crystal & symmetry & theory & V/N [Å3/atom] & lab value \\
\hline
Ca1 O4 Sb2 & C2/m & DFT (r2SCAN) & 17.2 & - \\
Co2VAl & Fm-3m & DFT (r2SCAN) & 11.7 & - \\
MnHg8P14S & Cm & r2SCAN+rVV10 & 21.6 & - \\
Al2 Lu1 O6 Sc1 & Pmc2_1 & DFT (r2SCAN) & 9.6 & - \\
Bi1 Cl2 O2 Y1 & P4mm & DFT (r2SCAN) & 17.8 & - \\
ScW3B4 & Amm2 & DFT (PBEsol) & 10.5 & - \\
Li2 S4 Sn1 Zn1 & C2/m & r2SCAN+rVV10 & 21.7 & - \\
In2 La3 O12 Sr2 Ta1 & P2_1/c & DFT (r2SCAN) & 14.6 & - \\
In1 O14 Pb3 Ru4 & C2 & DFT (r2SCAN) & 12.4 & - \\
Ag1 B1 Na1 Pt3 & P6/mmm & DFT (r2SCAN) & 16.4 & - \\
Ag (silver) & C2/m & DFT (PBEsol) & 18.4 & Ag (Fm-3m): volume = 17.06 Å³/atom (diffraction) \\
S4 Tl2 Zn3 & Ibam & DFT (r2SCAN) & 23.0 & - \\